Crystal  Space group  Case  experiment  Theory  Remark  Result
VSe2  -  sheet  -  DFT (PBEsol)  -  work function 5.04 eV
Ir2RhAl3  #123  -  -  DFT (PBE)  -  bulk modulus B_0 219 GPa
PrTiO3  #167  +2% biaxial strain parallel to (0001), zero out-of-plane strain  -  DFT (PBE)  -  mean nearest-neighbor separation 2.121 Å; smallest first-neighbour distance of titanium 2.023 Å; first-shell Ti bond distance (max.) 2.023 Å
In6P5As  #21  +1% biaxial strain parallel to (001)  -  GFN1-xTB (tight binding)  -  ΔE vs. the undeformed cell 1.152 meV atom⁻¹; mean biaxial stress (tension positive) 0.698 GPa
RbPbI2Br  P4/mmm  at 3 GPa  -  PBE0@PBE  -  calculated bandgap 2.18 eV
MgCdPI  #156  +0.5% biaxial strain parallel to (0001)  -  PBEsol+D3(BJ)  -  lowest optical phonon frequency at Γ (imaginary shown as negative) 28.65 cm^-1
Ga4Se3S  P3m1  -  -  GW (G0W0 from PBE)  -  calculated lowest direct band-gap energy E_dir 1.789 eV
Cs4InVP4  I222  -  -  DFT (PBEsol)  doubtful: it includes the strain energy of another functional's geometry  E_form -0.42 eV atom⁻¹
γ-TiAl  #123  at 6 GPa  -  DFT (PBE)  without LO-TO splitting  highest optical phonon frequency at Γ 331 cm^-1
ScInAl2N4  P3m1  -  -  DFT (r2SCAN)  -  low-frequency dielectric constant 10.6
CuSn2CdO4  #6  -  -  revTPSS  -  density of states within about 0.2 eV of the Fermi energy 0.144 states/eV per atom
CaMgZnN2  #13  cell parameters taken from SrMgZnN2  -  DFT (PBEsol)  -  hole effective mass (harmonic mean over directions) 0.315 m₀
La2Mn2O7  Fd-3m  on the lattice of Y2Mn2O7  -  SevenNet-l3i5 (machine-learned potential)  -  bulk modulus B_0 272 GPa
PbSnO3  Amm2  -  PbSnO3 (Fd-3m): band gap 2.8 eV (powder, UV-vis diffuse reflectance)  HSE03  -  calculated bandgap 1.98 eV
YSc2Ga2N5  #44  -  -  r²SCAN+D3(BJ)  -  average electron effective mass 0.36 m₀
Ga2S2Te  #109  +2.4% biaxial strain parallel to (001)  -  HSE06@PBE  -  calculated lowest direct band-gap energy E_dir 3.076 eV
Cu2CdSnO4  #164  at 4 GPa  -  PET-OMat-S (machine-learned potential)  -  cell volume per atom 14.5 Å3/atom
rock-salt ZnO  #225  -  ZnO (wurtzite, P63mc): band gap 3.38 eV  GW (G0W0 from PBE)  -  calculated bandgap 2.32 eV
ScIn2GaO6  R3  -  -  DFT (PBE)  without LO-TO splitting  highest optical phonon frequency at Γ 596 cm^-1
hexagonal La2O3  P-3m1  -  highest zone-centre phonon 408 cm⁻¹ (single crystal, Raman spectroscopy)  DFT (PBEsol)  without LO-TO splitting  highest optical phonon frequency at Γ 439 cm^-1
AlTaCl8  #3  -  -  LAK  doubtful  average electron effective mass 4.48 m₀
In2GaAlSe6  #187  -  -  SevenNet-l3i5 (machine-learned potential)  without LO-TO splitting  highest optical phonon frequency at Γ 332 cm^-1
MnPdPtNi  #47  at 4 GPa  -  DFT (PBE)  -  cell volume per atom 13.6 Å3/atom
WMoCuAl5  #123  -  -  EAM (force field)  -  Voigt–Reuss–Hill shear modulus 33.14 GPa; Young's modulus (Voigt–Reuss–Hill average) 89.28 GPa; elastic stiffness constant C11 128.0 GPa; elastic stiffness constant C12 97.84 GPa; elastic stiffness constant C13 79.32 GPa; elastic stiffness constant C33 113.5 GPa